[DFT (r2SCAN)] zinc-blende ZnS (F-43m, #216), r2SCAN-D4 optimized structure (remark: of the electrons alone, at long wavelengths): refractive index = 2.33, birefringence = 0.000; vs experimental value: refractive index 2.36 (zincblende, single crystal, n0); ZnS (wurtzite, P63mc): size of the birefringence 0.004 (single crystal, at 1400 nm)
[r²SCAN+rVV10 with independent particles and r²SCAN+rVV10's gap, at 589 nm] KI (Fm-3m, #225), lattice parameters and atomic positions from r2SCAN+rVV10: refractive index = 1.80, birefringence = 0.000; vs experimental value: refractive index 1.677 (cubic, at 589 nm, 298 K)
[PBE+D3] Bi2Mo2O9 (P2_1/c, #14) (remark: D3 may have made this false; of the electrons alone, at long wavelengths): refractive index = 2.32, birefringence = 0.0535
[DFT (PBE)] ZrTe3O8 (Ia-3, #206) (remark: of the electrons alone, at long wavelengths): refractive index = 2.14, birefringence = 0.000
[DFT (r2SCAN)] B1 LiH, lattice parameters and atomic positions from r2SCAN+rVV10 (remark: of the electrons alone, at long wavelengths): refractive index = 1.97, birefringence = 0.000; vs experimental value: refractive index 1.9 (prism indices at 436-589 nm extrapolated to infinite wavelength)
[B3LYP] CuN3 (I4_1/a, #88) (remark: of the electrons alone, at long wavelengths): refractive index = 1.60, birefringence = 0.707
[DFT-LDA] brucite Mg(OH)2 (P-3m1) (remark: of the electrons alone, at long wavelengths): refractive index = 1.67, birefringence = 0.00875; vs experimental value: refractive index 1.58 (brucite, at 589 nm), size of the birefringence 0.02 (brucite, at 589 nm, uniaxial positive)
[DFT (PBE)] oldhamite (CaS) (remark: of the electrons alone, at long wavelengths): refractive index = 2.23, birefringence = 0.000
[DFT-LDA] Ca3Al2Si3O12 (Ia-3d, #230) (remark: of the electrons alone, at long wavelengths): refractive index = 1.81, birefringence = 0.000; vs experimental value: refractive index 1.73 (grossular garnet, single crystal, at 589 nm)
[DFT (r2SCAN)] dolomite CaMg(CO3)2, r2SCAN-D4 optimized structure (remark: of the electrons alone, at long wavelengths): refractive index = 1.63, birefringence = 0.172; vs experimental value: refractive index 1.626 (dolomite, single crystal, at 589 nm, mean of the principal indices), size of the birefringence 0.179 (dolomite, single crystal, at 589 nm, maximum birefringence)
[HSEsol] CaCuP2O7 (P2_1/c, #14) (remark: of the electrons alone, at long wavelengths): refractive index = 1.69, birefringence = 0.0581
[r²SCAN0] KClO4 (Pnma) (remark: of the electrons alone, at long wavelengths): refractive index = 1.45, birefringence = 0.00310; vs experimental value: refractive index 1.4737 (orthorhombic, anisotropic crystal)
[hybrid DFT (HSE06)] orthorhombic YAlO3 (remark: of the electrons alone, at long wavelengths): refractive index = 1.92, birefringence = 0.0257; vs experimental value: refractive index 1.938 (at 589 nm), size of the birefringence 0.017 (single crystal, at 589 nm)
[DFT (r2SCAN)] iron pyrite (FeS2) (remark: of the electrons alone, at long wavelengths): refractive index = 3.89, birefringence = 0.000; vs experimental value: refractive index 3.07
[PBEsol+U] NiO (Fm-3m) (remark: of the electrons alone, at long wavelengths, on the crystal relaxed again in that, with a U of 6.2 eV on Ni): refractive index = 2.41, birefringence = 0.000; vs experimental value: refractive index 2.35 (at 800 nm), size of the birefringence 0.003 (at 590 nm, thin layer, single antiferromagnetic domain below Néel temperature, optic axis [111], approximate)
[DFT (PBE)] aragonite CaCO3 (Pnma) (remark: of the electrons alone, at long wavelengths): refractive index = 1.69, birefringence = 0.174; vs experimental value: refractive index 1.62 (aragonite type, average over the principal directions), size of the birefringence 0.155 (aragonite, at 589 nm)
[r²SCAN+rVV10 with independent particles and HSE06's gap, at long wavelengths] greenockite (CdS), lattice parameters and atomic positions from r2SCAN+rVV10: refractive index = 2.28, birefringence = 0.00684; vs experimental value: refractive index 2.32, size of the birefringence 0.017 (single crystal, at 1400 nm)
[r²SCAN+rVV10 with independent particles and HSE06's gap] BiTeI (P3m1, #156), lattice parameters and atomic positions from r2SCAN+rVV10 (remark: at long wavelengths): refractive index = 3.36, birefringence = 0.220
[r²SCAN0] Bi4O3(BO3)2 (P2_1/c, #14) (remark: of the electrons alone, at long wavelengths): refractive index = 2.12, birefringence = 0.0424
[HSE06+D3] BeTe (F-43m, #216) (remark: of the electrons alone, at long wavelengths): refractive index = 2.63, birefringence = 0.000; vs experimental value: refractive index 2.65 (at 589 nm)
[HSEsol] K2Mo3O10 (C2/c, #15) (remark: of the electrons alone, at long wavelengths): refractive index = 1.73, birefringence = 0.0773
[DFT (r2SCAN)] zinc-blende GaAs (remark: of the electrons alone, at long wavelengths): refractive index = 3.41, birefringence = 0.000; vs experimental value: refractive index 3.3 (below the gap)
[r²SCAN+D3] wurtzite AlN (remark: of the electrons alone, at long wavelengths): refractive index = 2.05, birefringence = 0.0469; vs experimental value: refractive index 2.1 (wurtzite, at 555 nm, 300 K)
[BLYP] trigonal Se (remark: it relaxed far from the starting structure; of the electrons alone, at long wavelengths): refractive index = 1.47, birefringence = 0.723; vs experimental value: refractive index 2.79 (trigonal, single crystal, at 1060 nm, least principal value), size of the birefringence 1.04 (trigonal)
[hybrid DFT (HSE06)] HoFeO3 (Pnma), on the r2SCAN+U structure (remark: on the structure from r²SCAN+U, of the electrons alone, at long wavelengths): refractive index = 2.23, birefringence = 0.0554; vs experimental value: size of the birefringence 0.042 (orthorhombic perovskite, at 633 nm)
[PBE0] Ca2Mg5Si8O22(OH)2 (C2/m) (remark: of the electrons alone, at long wavelengths): refractive index = 1.60, birefringence = 0.0295; vs experimental value: refractive index 1.622 (tremolite, at 589 nm, single value for birefringent mineral), size of the birefringence 0.0265 (tremolite, single crystal)
[HSEsol] C (Fd-3m) (remark: of the electrons alone, at long wavelengths): refractive index = 2.36, birefringence = 0.000; vs experimental value: refractive index 2.419 (diamond, at 589 nm, yellow light); C (graphite, P63/mmc): size of the birefringence 0.5 (single crystal)
[revPBE] CaSi2B2O8 (Pnma, #62) (remark: of the electrons alone, at long wavelengths): refractive index = 1.67, birefringence = 0.00653; vs experimental value: refractive index 1.633 (danburite, at 589 nm), size of the birefringence 0.006 (danburite, single crystal, at 589 nm, approximate, yellow natural gem)
[DFT (r2SCAN)] α-Bi2O2(SeO3), lattice parameters and atomic positions from r2SCAN+rVV10 (remark: of the electrons alone, at long wavelengths): refractive index = 2.19, birefringence = 0.123
[hybrid DFT (HSE06)] EuO (Fm-3m, #225) (remark: of the electrons alone, at long wavelengths): refractive index = 2.96, birefringence = 0.000; vs experimental value: refractive index 2.35 (at 589 nm)
[r²SCAN+D3] Ca2Ta2O7 (C2, #5) (remark: of the electrons alone, at long wavelengths): refractive index = 2.07, birefringence = 0.0115
[hybrid DFT (HSE06)] rock-salt RbF (Fm-3m) (remark: of the electrons alone, at long wavelengths): refractive index = 1.40, birefringence = 0.000; vs experimental value: refractive index 1.398 (at 589.3 nm, immersion method)